First-principles data

vdW-DF-cx gives Sc₃AlN₄ (space group Pm-3m) a calculated largest gap near EF of 0.318 eV and a calculated highest occupied to lowest unoccupied eigenvalue gap of 0.318 eV.
DFT (PBE) predicts that an iodine substitutional on selenium (ISe) (site 1 of 3) in W₂Se₃Te (space group Pmn2₁) (8.33% I) has a calculated largest gap near EF of 0.471 eV and a calculated highest occupied to lowest unoccupied eigenvalue gap of 0.000 eV.
HSE06@PBE gives Mg₂CdZn₃O₆ (space group P3m1) a calculated largest gap near EF of 1.952 eV and a calculated highest occupied to lowest unoccupied eigenvalue gap of 1.952 eV.
PBE+D3 gives a neutral As-on-P antisite in Ga4As3P (space group P-43m) (32-atom cell) a calculated largest gap near EF of 0.498 eV and a calculated highest occupied to lowest unoccupied eigenvalue gap of 0.498 eV. Measurements on Ga4As3P (alloy, F-43m) find a band gap of 1.72 eV (film, photoluminescence).
hybrid DFT (HSE06) gives CdHgSSe (space group P3m1) a calculated largest gap near EF of 0.775 eV and a calculated highest occupied to lowest unoccupied eigenvalue gap of 0.775 eV.
DFT (PBEsol) gives a cadmium substitutional on indium (CdIn) (4-fold site) in In₂GaAlO₆ (space group Cm) (1 in 6) a calculated largest gap near EF of 1.659 eV and a calculated highest occupied to lowest unoccupied eigenvalue gap of 0.000 eV.
DFT (r2SCAN) predicts that a sulfur substitutional on nitrogen (SN) (site 2 of 4) in Sc₅AlN₆ (space group P2/m) (1 in 12) has a calculated largest gap near EF of 0.510 eV and a calculated highest occupied to lowest unoccupied eigenvalue gap of 0.000 eV.
DFT (PBEsol) gives HfSn₂SiO₈ (space group Cmmm) a calculated largest gap near EF of 2.172 eV and a calculated highest occupied to lowest unoccupied eigenvalue gap of 2.172 eV.
HSE06@PBE gives Zn3InAlO6 (space group R3m) a calculated largest gap near EF of 3.194 eV and a calculated highest occupied to lowest unoccupied eigenvalue gap of 3.194 eV.
HSE06@PBE predicts that a nitrogen substitutional on oxygen (NO) (site 2 of 2) in GeSiO₄ (space group C222₁) (12.5% N) (remark: doubtful) has a calculated largest gap near EF of 2.970 eV.
r2SCAN+rVV10 predicts that a carbon substitutional on nitrogen (CN) (site 1 of 7) in Y₂Sc₂In₃N₇ (space group Imm2) (14.3% C) (remark: doubtful: the moment doesn't fit the electron count, so bands are partly filled on this k-mesh) has a calculated largest gap near EF of 0.382 eV and a calculated highest occupied to lowest unoccupied eigenvalue gap of 0.000 eV.
HSE06@PBE gives a nitrogen substitutional on oxygen (NO) (site 4 of 4) in Y₂TaNbO₈ (space group C2) (1 in 16) a calculated largest gap near EF of 2.613 eV, a calculated highest occupied to lowest unoccupied eigenvalue gap of 2.117 eV, a total spin magnetic moment of the cell of 1 μB and a largest local magnetic moment (spin contribution) of 0.252 μB.